Calculated properties

orthorhombic silicon disulfide, +1% uniaxial strain along [001]
functional: HSE06+D3
V/N: 26 Å3/atom
experiment: unstrained SiS2 (Ibam): volume 24.96 Å³/atom (diffraction)

Hf2CAs (space group No. 194)
functional: vdW-DF-cx
N(E) within ~0.2 eV of EF: 0.557 states/eV per atom

Ca2Ag2Ni7Au (space group No. 6)
functional: optB86b-vdW
remark: doubtful: it includes the strain energy of another functional's geometry
enthalpy of formation: -0.1 eV atom⁻¹

silver indium selenide (space group No. 31)
functional: PET-OMat-S (machine-learned potential)
ΔE relative to the I-42d configuration: 55.90 meV atom⁻¹

ZnN2O6 (space group No. 205), -0.8% uniaxial strain along [110]
functional: PBEsol
directional harmonic mean hole mass ⟨1/mh*⟩⁻¹: 3.422 m_e
E_strained − E_unstrained: 0.149 meV atom⁻¹
tension-positive uniaxial stress: -0.290 GPa

ilmenite-type nickel titanate
functional: GAM
remark: not the ground state
maximum site-projected spin moment: 1.505 Bohr magnetons
experiment: ordered moment 2.3 μB (for Ni, neutron diffraction)

Ti5VSn2O2 (space group Amm2), at 6 GPa
functional: PBEsol
V/N: 14 Å3/atom

In2TiFCl4 (space group No. 123)
functional: HSE06
V/N: 28 Å3/atom